crystal & symmetry & case & method & remark & result & experiment \\
\hline
Al2(HPO3)3 & P6_3/m & (10-10) surface, top layer H, then P, from the bulk band edges & r²SCAN & - & ionization potential 7.43 eV & - \\
Cr-Au compound CrAu4 & I4/m & (101) surface, top layer half a plane of Cr, then Au & r²SCAN & - & tensile surface stress averaged over directions 1.0 N/m & - \\
strontium calcium oxide (Sr2CaO3) & P-3m1 & H interstitial (H_i), in the growth limit that most favours this defect & r2SCAN with HSE06 band edges & - & formation energy with Fermi level in mid gap 1.00 eV & - \\
ordered In0.5Al0.5P & I-42d & (110) surface, top layer P, then InAl & r²SCAN & - & empty surface states below conduction bottom 0.32 eV; tensile surface stress averaged over directions 0.5 N/m & - \\
fluorite-type PtSn2 & Fm-3m & (100) surface, ending in half a plane of Pt over 2 Sn & r²SCAN & - & tensile surface stress averaged over directions 0.0 N/m & - \\
kilchoanite (Ca3Si2O7) & - & (100) surface, top layer half a plane of Ca, then O, from the bulk band edges & HSE & - & electron affinity 0.99 eV & - \\
AlB2-type HoB2 & - & (10-10) surface, top layer half a plane of Ho, then B & r²SCAN & - & outer atoms move out from slab middle (Ho) -0.01 Å & - \\
barium palladium sulfide (BaPdS2) & Cmcm & - & r2SCAN+rVV10 & - & volume 25.3 Å³/atom & - \\
ordered Mg0.2Cd0.8S & I-4 & Ni dopant on a Mg site (Ni_Mg) & r2SCAN+rVV10 with HSE06 band edges & - & unpaired electrons (charge +1) 3; unpaired electrons (charge 0) 2; unpaired electrons (charge -1) 1 & - \\
Cu6Zn3Sn3Se4S8 & Cm & Mg on Cu's site, site 4b at 0.34 0.24 0.67 & r2SCAN with HSE06 band edges & - & transition level above valence band (+1/0) 0.92 eV; transition level below conduction band (+1/0) 0.01 eV & - \\
Fe0.5Ti1.5O3 & R-3c & substitutionally disordered alloy & r2SCAN+U & - & mean sizes of spin moments in atomic spheres (Ti) 0.42 μB; mean sizes of spin moments in atomic spheres (Fe) 3.40 μB & - \\
strontium zinc phosphide (Sr2ZnP2) & Ibam & Zn-site vacancy (V_Zn), in the growth limit that most favours this defect & r2SCAN+rVV10 with HSE06 band edges & - & formation energy with Fermi level in mid gap 0.44 eV & - \\
Cu4SnP10 & R3m & P vacancy, site 9b at 0.17 0.83 0.33 & r2SCAN with HSE06 band edges & - & zero phonon line (hole capture at charge 0) 0.86 eV; relaxation energy (hole capture at charge 0) 0.24 eV; mean phonon energy (hole capture at charge 0) 16 meV; lower bound on the Huang Rhys factor (hole capture at charge 0) 14.9; classical barrier to nonradiative capture (hole capture at charge 0) 0.41 eV; emission peak if radiative (hole capture at charge 0) 0.62 eV & - \\
lanthanum copper sulfide (LaCuS2) & P2_1/c & F dopant on a S site (F_S), Wyckoff 4e, fractional coordinates (0.09, 0.73, 0.5), defect formation energy minimized over allowed chemical potentials & r2SCAN with HSE06 band edges & further charges may be stable & formation energy with Fermi level in mid gap 1.37 eV & - \\
hafnium telluride (HfTe4) & P4/mcc & (100) surface, top layer Te, then Te and Hf & r2SCAN+rVV10 & - & outer atoms move out from slab middle (Te) -0.20 Å & - \\
tausonite (SrTiO3) & - & Ti-site vacancy (V_Ti) & r2SCAN with HSE06 band edges & The perfect crystal gains by a distortion that a defect or a carrier set off in another calculation, so it is probably unstable at 0 K, and these numbers are for the undistorted form & unpaired electrons (charge +2) 0.00; unpaired electrons (charge +1) 1; unpaired electrons (charge 0) 0.00; unpaired electrons (charge -4) 0.00 & - \\
AgAlSiSe4 & I-4 & (001) surface, top layer half a plane of Al, then 2 Se & r2SCAN+rVV10 & - & mean surface energy 0.67 J/m²; filled surface states above valence top 0.71 eV; empty surface states below conduction bottom 0.13 eV; mean tensile surface stress averaged over directions 0.1 N/m & - \\
copper tin tungsten selenide (Cu6SnWSe8) & F-43m & (110) surface, top layer half a plane of Cu4Se4, then Cu2SnWSe4 & r²SCAN & - & outer atoms move out from slab middle (Cu) -0.48 Å & - \\
indium gallium aluminum antimonide (InGaAlSb3) & Imm2 & (001) surface, top layer In, then Sb and Al, from the bulk band edges & HSE & - & electron affinity 3.20 eV & - \\
silver chromium tin sulfide (AgCrSnS4) & Imma & (110) surface, top layer half a plane of Ag, then S, from the bulk band edges & r²SCAN & - & ionization potential 5.84 eV & - \\
monoclinic ZrO2 & P2_1/c & Y–Sc defect pair (Y_Zr–Sc_Zr) & HSE & the host may rearrange around Sc_Zr–Y_Zr(0) & metastable transition level above valence band (0/-1) 1.79 eV; metastable transition level below conduction band (0/-1) 3.42 eV & - \\
AgAl3As2Se2 & P-4m2 & Si dopant on an Al site (Si_Al), crystallographic site 1d, (x, y, z) = (0, 0, 0.5) & r2SCAN with HSE06 band edges & further charges may be stable & unpaired electrons (charge +1) 0.00; unpaired electrons (charge 0) 1 & - \\
Rb2TbScTe4 & P2/m & N on Te's site, site 2m at 0.24 0 0.7, in the growth that favours it most & r2SCAN+rVV10 with HSE06 band edges & - & formation energy with Fermi level at valence band top (charge +1) 3.34 eV; formation energy with Fermi level at valence band top (charge 0) 2.72 eV; formation energy with Fermi level at valence band top (charge -1) 2.76 eV & - \\
Cu3P4S3Br3 & Pnma & O dopant on a Br site (O_Br), on the 8d position, fractional coordinates 0.2, 0.05, 0.84 & r2SCAN with HSE06 band edges & - & zero phonon line (electron capture at charge 0) 1.44 eV; relaxation energy (electron capture at charge 0) 0.30 eV; mean phonon energy (electron capture at charge 0) 25 meV; classical barrier to nonradiative capture (electron capture at charge 0) 1.07 eV; emission peak if radiative (electron capture at charge 0) 1.14 eV; emission width at 300 K (electron capture at charge 0) 0.30 eV & - \\
titanium silicide (Ti2Si) & I4/mcm & neutral Ti-site vacancy (V_Ti), Ti-rich regime & r²SCAN & - & formation energy 4.08 eV & - \\
BaCuSi2P3 & P2_1/m & (001) surface, top layer Ba, then 2 P, from the bulk band edges & r²SCAN & - & electron affinity 1.24 eV & - \\
aluminum nitride (AlN) & - & N–B defect pair (N_i–B_Al) & HSE & the host may rearrange around B_Al–N_i(-3); B_Al–N_i(-3) may not be converged & metastable transition level above valence band (-2/-3) 4.21 eV; metastable transition level below conduction band (-2/-3) 1.39 eV & - \\
C10H14Cl2N4O7P2 & C2/c & self-trapped electron polaron & r2SCAN+rVV10 & the carrier may be free & trapping energy 0.41 eV; level below conduction band 0.93 eV; distortion energy 0.52 eV & - \\
CaMnGe & P4/nmm & (001) surface, ending in Ca over Ge & r²SCAN & - & surface energy 0.51 J/m2 & - \\
Ba-Au-In compound Ba3Au2In4 & C2/m & (100) surface, top layer Ba, then Au & r²SCAN & - & work function 1.98 eV & - \\
molybdenum oxide (MoO2) & R3m & - & r2SCAN+U+rVV10 & - & volume 11.2 Å³/atom & MoO2 (P21/c): volume 10.83 Å³/atom (diffraction) \\
β-Ga2O3 & C2/m & Au dopant on a Ga site (Au_Ga), Wyckoff site 4i, x = 0.34, y = 0, z = 0.19 & r2SCAN with HSE06 band edges & - & zero phonon line (hole capture at charge 0) 2.26 eV; relaxation energy (hole capture at charge 0) 0.98 eV; mean phonon energy (hole capture at charge 0) 46 meV; lower bound on the Huang Rhys factor (hole capture at charge 0) 21.5; classical barrier to nonradiative capture (hole capture at charge 0) 0.42 eV; emission peak if radiative (hole capture at charge 0) 1.28 eV & - \\